First-principles data

Calculations on the TaSmNaKO$_{5}$ (1 0 0) surface (P4/nmm, No. 129) (5.7 Å slab) with HSE06 yield a largest spin moment on one atom of 4.866 μB.
Calculations on vanadium molybdenum fluoride (VMoF$_{6}$) (R-3, No. 148) with r2SCAN+rVV10 yield a largest spin moment on one atom of 1.938 μB.
With vdW-DF-C09, we obtain for the Zn$_{2}$CuP$_{2}$O$_{8}$ (0 0 1) surface (P-1, No. 2) (6.1 Å slab) a largest spin moment on one atom of 0.553 μB.
With r2SCAN, we obtain for the (110) surface of TiVO4 (I41md) (11.4 Å film) a largest spin moment on one atom of 1.293 μB.
Calculations on manganese hafnium tin oxide (Mn$_{2}$HfSnO$_{6}$) (R3, No. 146) with LDA+U yield a largest spin moment on one atom of 4.523 μB.
With PBEsol, we obtain for copper palladium oxide (Cu$_{4}$PdO$_{8}$) (F-43m, No. 216) a largest spin moment on one atom of 0.623 μB and an energy of mixing from Cu5O8 and Pd5O8 in the F-43m structure of 92.58 meV/atom.
Calculations on the point defect $\mathrm{Pb_{In}}$ (site 1 of 2) in In$_{2}$HgSe$_{2}$Te$_{2}$ (C2, No. 5) (site fraction 1/10) with HSE12s yield a largest spin moment on one atom of 0.141 μB.
Calculations on the (001) surface of Ba2NiN2 (I4/mmm) (12.6 Å film) with r2SCAN+rVV10 yield a largest spin moment on one atom of 1.081 μB.
Calculations on the (0 1 0) surface plane of iron bismuth tin oxide (FeBi$_{2}$SnO$_{6}$) (P2$_{1}$/c, No. 14) (12.0 Å slab) with r2SCAN+rVV10 yield a largest spin moment on one atom of 3.484 μB.
Calculations on the (100) surface of Cs2MoOBr5 (I4mm) (3.7 Å film) with HSE06 yield a largest spin moment on one atom of 0.479 μB.
Calculations on the (11-20) surface plane of copper aluminum fluoride (CuAlF$_{6}$) (R-3, No. 148) (4.8 Å slab) with PBEsol yield a largest spin moment on one atom of 0.000 μB.
With optPBE-vdW, we obtain for the (11-20) surface plane of strontium nickel fluoride (SrNi$_{2}$F$_{6}$) (P-31m, No. 162) (10.4 Å slab) a largest spin moment on one atom of 1.684 μB.
Calculations on an atomically thin sheet of CuS$_{2}$C$_{2}$O$_{6}$F$_{6}$ (P-1, No. 2) (1 monolayer) with LDA yield a largest spin moment on one atom of 0.000 μB.
With DD-RSH-CAM, we obtain for the point defect $\mathrm{Al_{P}}^{0}$ (next to 4 Al) in ordered In$_{0.4}$Al$_{0.6}$P$_{0.4}$As$_{0.6}$ (Cm, No. 8) (30-atom host supercell) a largest spin moment on one atom of 0.192 μB.
Calculations on BaPb3V2O8 (Amm2) with r2SCAN yield a largest spin moment on one atom of 0.878 μB.
Calculations on rubidium barium copper antimonide (Rb$_{19}$BaCu$_{4}$Sb$_{8}$) (Cm, No. 8) with MS0 (remark: doubtful: the moment doesn't fit the electron count, so bands are partly filled on this k-mesh) yield a largest spin moment on one atom of 0.044 μB.
Calculations on lithium cerium antimonide (Li$_{3}$CeSb$_{2}$) (P-3m1, No. 164) with HSE12s yield a largest spin moment on one atom of 1.008 μB.
Calculations on an atomically thin sheet of manganese sulfide (MnS$_{2}$) (P6$_{3}$mc, No. 186) (1 monolayer) with MS1 yield a largest spin moment on one atom of 2.886 μB.
With BEEF-vdW, we obtain for the point defect $\mathrm{Mn_{Ni}}^{0}$ in intermetallic Mn$_{3}$Fe$_{3}$Ni (R3m, No. 160) (28-atom host supercell) (remark: doubtful) a largest spin moment on one atom of 3.017 μB.
Calculations on a neutral Al-on-Fe antisite in FeGaAl (I4mm) (27-atom cell) with AM05 yield a largest spin moment on one atom of 0.276 μB.
Calculations on HfMnAs$_{2}$O$_{8}$ (I-4m2, No. 119) with r2SCAN+rVV10 (remark: not the ground state) yield a largest spin moment on one atom of 4.423 μB.
Calculations on lithium ruthenium oxide (Li$_{5}$RuO$_{4}$) (C2/m, No. 12) with r2SCAN yield a largest spin moment on one atom of 2.267 μB.
In experiments on MnSc2S4 (Fd-3m), the ordered moment is 5.27 μB (cubic spinel, single crystal, for Mn, 1.38 K, single-crystal neutron diffraction refinement). Calculations on spinel MnSc$_{2}$S$_{4}$ with r2SCAN+rVV10 (remark: not the ground state) yield a largest spin moment on one atom of 4.364 μB.
Calculations on the (001) surface of VAlF5 (Immm) (3.8 Å film) with r2SCAN+D3(BJ)-ATM yield a largest spin moment on one atom of 2.505 μB.